formula & space group & method & result & experimental value \\
\hline
Ba2FeMoO6 (barium ferromolybdate) & I4/mmm & r2SCAN+U & volume 13.5 Å³/atom & Ba2FeMoO6 (Fm-3m): volume = 13.13 Å³/atom (diffraction) \\
ordered CsIn0.5Ga0.5Cl3 & Fm-3m & r2SCAN+rVV10 & calculated band gap 1.55 eV & - \\
full-Heusler HfNi2Sn & - & DFT (r2SCAN) & energy of formation -0.47 eV/atom & - \\
Cs3MoO3 & C2/m & DFT (r2SCAN) & density 5.34 g/cm³; energy above competing phases 217 meV/atom; cohesive energy 3.81 eV/atom & - \\